First-principles data

| formula | space group | system | functional | result | experimental value |
|---|---|---|---|---|---|
| sphalerite-type cadmium telluride | - | - | r2SCAN+rVV10 | magnetic moment per atom 0.00 μB/atom | - |
| cubic Ba2LuNbO6 | Fm-3m | - | r2SCAN meta-GGA | modulus of rigidity (G) 94 GPa; elastic modulus (E) 234 GPa | - |
| tetragonal PdAu3 | I4/mmm | compare: elements | DFT-LDA | volume V calculated within the local density approximation (LDA) 15.89 Å^3/atom; energy of formation ΔEf (DFT-LDA) -0.084 eV per atom | PdAu3 (alloy, Fm-3m): formation enthalpy = -32 kJ/mol (298 K, direct reaction calorimetry) |
| orthorhombic HgIn2Te2 | Ibam | - | HSE06 hybrid DFT | computed bandgap 0.00 eV | - |
| tetragonal BaMgSbF | P4/nmm | - | r2SCAN meta-GGA | modulus of rigidity (G) 25 GPa; elastic modulus (E) 64 GPa | - |
| cubic ordered Ge0.75Si0.25Te(110) surface | Pm-3m | - | r2SCAN+rVV10 | work function Φ 4.11 eV | - |
| zinc silicate-II | - | - | r2SCAN meta-GGA | volume 11.3 Å^3/atom | Zn2SiO4 (R-3): volume = 12.42 Å³/atom (diffraction) |
| orthorhombic V4O9 | Pnma | - | r2SCAN+U | bulk modulus B0 117 GPa | - |